Simulation summary

Crystal, Space group, Case, Functional, Result, experiment
MoWRu₄Co₂, P6̄m2, +1% biaxial strain in the (0001) plane, PBE, electronic DOS in a window of about ±0.2 eV centered on the Fermi energy 1.144 states/eV per atom; spin polarisation in the vicinity of the Fermi level -2.19 %; highest spin moment of any atom 1.375 μ_B; total energy per atom referenced to zero strain 3.857 meV atom⁻¹; mean in-plane stress σ_∥ (positive = tensile) 4.639 GPa, -
PtPdSi₂, Pmn2₁, +2% uniaxial strain along [010], PBEsol, electronic DOS in a window of about ±0.2 eV centered on the Fermi energy 0.244 states/eV per atom, -
B11 ZrAg, -, -, LDA, electronic DOS in a window of about ±0.2 eV centered on the Fermi energy 0.575 states/eV per atom; mean Fermi velocity ⟨v_F⟩ 4.904 10⁵ m/s, -
Ge₄S₅Te₂Se, -, two-dimensional crystal, PBE, electronic DOS in a window of about ±0.2 eV centered on the Fermi energy 0.284 states/eV per atom, -
NbMo, Cmm2, -, LDA, electronic DOS in a window of about ±0.2 eV centered on the Fermi energy 0.677 states/eV per atom, -
LiRhAl₂, Fm3̄m, -, PBE, electronic DOS in a window of about ±0.2 eV centered on the Fermi energy 0.378 states/eV per atom; mean Fermi velocity ⟨v_F⟩ 8.116 10⁵ m/s; G_H 59.11 GPa; E_VRH 152.1 GPa; C11 153.3 GPa; C12 101.1 GPa, -
β-nickel monoaluminide, -, +1.6% biaxial strain in the (110) plane, r2SCAN, electronic DOS in a window of about ±0.2 eV centered on the Fermi energy 0.407 states/eV per atom; mean Fermi velocity ⟨v_F⟩ 7.441 10⁵ m/s; total energy per atom referenced to zero strain 6.123 meV atom⁻¹; mean in-plane stress σ_∥ (positive = tensile) 5.404 GPa, -
TiNbN2, I41/amd, -, PBE, electronic DOS in a window of about ±0.2 eV centered on the Fermi energy 0.474 states/eV per atom; total energy with respect to the P6̄m2 structure -81.46 meV atom⁻¹, -
Pt₂NiGe₂, Amm2, at 2.5 GPa, PBE, electronic DOS in a window of about ±0.2 eV centered on the Fermi energy 0.423 states/eV per atom, -
Rb₃Ag₃Bi₂, P6̄m2, on the lattice of K3Ag3Bi2, LAK, electronic DOS in a window of about ±0.2 eV centered on the Fermi energy 0.085 states/eV per atom, -
Fe₄SbAs, P4mm, -3.6% biaxial strain in the (110) plane, r²SCAN+rVV10, electronic DOS in a window of about ±0.2 eV centered on the Fermi energy 0.647 states/eV per atom; spin polarisation in the vicinity of the Fermi level -28.60 %; highest spin moment of any atom 2.719 μ_B, -
TiMo₃CN₃, P3m1, +2.25% shear strain between [1-100] and [0001], r2SCAN, electronic DOS in a window of about ±0.2 eV centered on the Fermi energy 0.309 states/eV per atom; total energy per atom referenced to zero strain 3.729 meV atom⁻¹; τ_shear 5.266 GPa, -
hcp nickel, -, -, PBEsol, electronic DOS in a window of about ±0.2 eV centered on the Fermi energy 1.996 states/eV per atom; spin polarisation in the vicinity of the Fermi level -82.61 %; highest spin moment of any atom 0.599 μ_B, "Ni (Fm-3m): ordered moment = 0.62 μB (for Ni, neutron scattering)"
MnP-type IrSi, Pnma, at 10 GPa, PBEsol, electronic DOS in a window of about ±0.2 eV centered on the Fermi energy 0.362 states/eV per atom, -
ScHf₂Nb, Pmm2, -, PBEsol, electronic DOS in a window of about ±0.2 eV centered on the Fermi energy 0.950 states/eV per atom; mean Fermi velocity ⟨v_F⟩ 2.873 10⁵ m/s, -
ZrNiSi2, Pmc21, +1.5% biaxial strain in the (100) plane, PBEsol, electronic DOS in a window of about ±0.2 eV centered on the Fermi energy 0.562 states/eV per atom; total energy per atom referenced to zero strain 6.210 meV atom⁻¹; mean in-plane stress σ_∥ (positive = tensile) 4.499 GPa, -